MACE-MPA-0+D3(BJ) (machine-learned potential) run on PbH3Br (Cmc2_1) (remark: doubtful: it relaxed to a cell whose proportions differ from the given one's by over 8%) finished: bulk modulus = 5 GPa
HISS run on PdH2 (Fm-3m) finished: bulk modulus = 172 GPa
r2SCAN meta-GGA run on ZnCuCoTi (F-43m) finished: bulk modulus = 148 GPa
PET-OMat-S (machine-learned potential) run on Au5Pu (P6/mmm) finished: bulk modulus = 105 GPa
DFT (PBEsol) run on Zn2Cd2S3Se (P3m1) finished: bulk modulus = 65 GPa
r2SCAN+rVV10 run on CoBr3 (C2/m) finished: bulk modulus = 26 GPa
SevenNet-l3i5 (machine-learned potential) run on Ni2Au7 (P-31m) finished: bulk modulus = 112 GPa
HSE06 hybrid DFT run on Ga7Ti (Fm-3m), cell parameters taken from TiAl7 finished: bulk modulus = 96 GPa
MACE-MPA-0 (machine-learned potential) run on GaCoPt (C2/m) finished: bulk modulus = 175 GPa
r2SCAN meta-GGA run on BaCaSbH (P63mc) finished: bulk modulus = 28 GPa
SevenNet-l3i5 (machine-learned potential) run on Ni5PbSi (P4/mmm) finished: bulk modulus = 141 GPa
DFT (PBEsol) run on Sn6AuCu (R-3) finished: bulk modulus = 66 GPa
HSE06 hybrid DFT run on boron carbide (B13C2) finished: bulk modulus = 232 GPa; vs experimental value: bulk modulus = 222 GPa (trigonal boron carbide, ordered, single crystal, 293 K, single-crystal XRD in diamond anvil cell)
r2SCAN meta-GGA run on La2Se2HF (P-6m2) finished: bulk modulus = 80 GPa
PET-MAD-S 1.6 (machine-learned potential) run on B6P3AsSb2 (P3m1) finished: bulk modulus = 140 GPa
r2SCAN meta-GGA run on MnPd3Ni4 (I4/mmm) finished: bulk modulus = 183 GPa
DFT (PBEsol) run on Pt3YbB2 (P6/mmm) finished: bulk modulus = 220 GPa
SevenNet-0 (machine-learned potential) run on Al2PtCo2IrMn2 (P-4m2) finished: bulk modulus = 195 GPa
r2SCAN meta-GGA run on Ag3AuS2 (R32) finished: bulk modulus = 48 GPa
r2SCAN meta-GGA run on trirutile VTa2O6 (remark: not the ground state) finished: bulk modulus = 211 GPa
r2SCAN meta-GGA run on TiPbTeO6 (P-6c2) finished: bulk modulus = 107 GPa
MACE-MPA-0 (machine-learned potential) run on Zn4Mn2Sc (I4/mmm) (remark: not the ground state) finished: bulk modulus = 64 GPa
r2SCAN meta-GGA run on Mn3Ge (Pm-3n), cell parameters taken from Mo3Ge finished: bulk modulus = 82 GPa; vs experimental value: unstrained Mn3Ge (hexagonal kagome, antiferromagnetic, P63/mmc): bulk modulus = 65.9 GPa (single crystal, 300 K, resonant ultrasound spectroscopy)
SevenNet-l3i5 (machine-learned potential) run on AlZnZr2 (P4/mmm) (remark: doubtful: it relaxed to a cell whose proportions differ from the given one's by over 8%) finished: bulk modulus = 102 GPa
r2SCAN meta-GGA run on Ni6VGe6 (P6/mmm) finished: bulk modulus = 163 GPa
MACE-MPA-0 (machine-learned potential) run on Fe2BaSi (P6_3/mmc) finished: bulk modulus = 73 GPa
DFT (PBEsol) run on HfTi2C (P6_3/mmc) finished: bulk modulus = 139 GPa
MACE-MPA-0 (machine-learned potential) run on Sc2AsSb (P4/mmm) finished: bulk modulus = 72 GPa
CHGNet 0.3.0 (machine-learned potential) run on AlIn2VO6 (R3) finished: bulk modulus = 151 GPa
PET-OMat-S (machine-learned potential) run on Al2Fe3Mn (Cmmm) finished: bulk modulus = 144 GPa
DFT (PBEsol) run on Cu4AuLa (F-43m) finished: bulk modulus = 123 GPa
SevenNet-l3i5 (machine-learned potential) run on SnSc6GeTe4 (C2/m) finished: bulk modulus = 46 GPa